DFT results

Task: estimate the DFT (PBEsol) result for C40 WSi₂ (+1.6% uniaxial strain along [1-100]).
Answer: volume 13 Å³/atom
As measured, unstrained WSi2 (I4/mmm) has a volume of 13.48 Å³/atom (diffraction).

Q: What does rVV10 give for Zr4FeNiSb2 (space group Pm)?
A: The volume is 20 Å³/atom.

Task: estimate the HSE06 hybrid DFT result for Na2CN2 (space group C2/m) (+1% biaxial strain in the (001) plane).
Answer: volume 13 Å³/atom

Task: estimate the DFT (PBEsol) result for KLaZr2O6 (space group P4/mmm).
Answer: volume 14 Å³/atom

Q: What does MACE-MPA-0 (machine-learned potential) give for MnAu₂Sn (space group No. 225) (-1.5% uniaxial strain along [111])?
A: The volume is 19 Å³/atom.

Task: estimate the DFT-LDA result for IrCuAl (space group Imma).
Answer: volume 12 Å³/atom

Q: What does MACE-MPA-0 (machine-learned potential) give for CdSnAs₂ (space group No. 40)?
A: The volume is 30 Å³/atom.

Task: estimate the r²SCAN+D3(BJ) result for Zr₃S₄SeTe (space group No. 156).
Answer: volume 24 Å³/atom

Q: What does r2SCAN meta-GGA give for Mn₅FeC₂ (space group No. 31) (at 2 GPa)?
A: The volume is 9 Å³/atom.

Task: estimate the DFT-LDA result for Y₂AsTe (space group No. 166).
Answer: volume 25 Å³/atom

Task: estimate the N12 result for Sc₂Al₃P₃S₃ (space group No. 25).
Answer: volume 23 Å³/atom

Q: What does r²SCANh give for In₄Ga₂Sb₃As₃ (space group No. 115)?
A: The volume is 29 Å³/atom.

Q: What does DFT (PBEsol) give for Ni2O3 (space group Cmcm)?
A: The volume is 9 Å³/atom.

Task: estimate the SevenNet-0 (machine-learned potential) result for LaPd₄Zn (space group No. 65).
Answer: volume 19 Å³/atom

Task: estimate the PET-MAD-S 1.6 (machine-learned potential) result for CuAl (space group No. 63).
Answer: volume 13 Å³/atom
Measurements on CuAl (C2/m) find a volume of 14.03 Å³/atom (diffraction).

Q: What does HSE06 hybrid DFT give for Au₂ScAsSe₄ (space group No. 82)?
A: The volume is 27 Å³/atom.

Q: What does r2SCAN meta-GGA give for LuCoGa₅ (space group No. 123) (-0.8% uniaxial strain along [110])?
A: The volume is 16 Å³/atom.

Q: What does HSE06 hybrid DFT give for Sc₄PtNi₂Al (space group No. 166) (-1% biaxial strain in the (0001) plane)?
A: The volume is 17 Å³/atom.

Q: What does PET-OMAD-S+D3(BJ) (machine-learned potential) give for CBr₄N₂S₃ (space group No. 33) (at 3 GPa)?
A: The volume is 19 Å³/atom.

Q: What does r²SCAN+rVV10 give for A15 V₃Co?
A: The volume is 12 Å³/atom.

Task: estimate the PBEsol+SOC result for PoCl₂ (space group No. 123) (started as Pmmm) (remark: doubtful: it relaxed to a cell whose proportions differ from the given one's by over 8%).
Answer: volume 28 Å³/atom
Experiment gives PoCl2 (Pmmm) a volume of 23.77 Å³/atom (diffraction).

Q: What does DFT (PBEsol) give for LuNiPb (space group No. 186)?
A: The volume is 20 Å³/atom.

Task: estimate the DFT (PBEsol) result for Ag₂ZnSiSe₂Te₂ (space group No. 5).
Answer: volume 26 Å³/atom

Task: estimate the vdW-DF-C09 result for SrIr₂Si₂ (space group No. 139).
Answer: volume 18 Å³/atom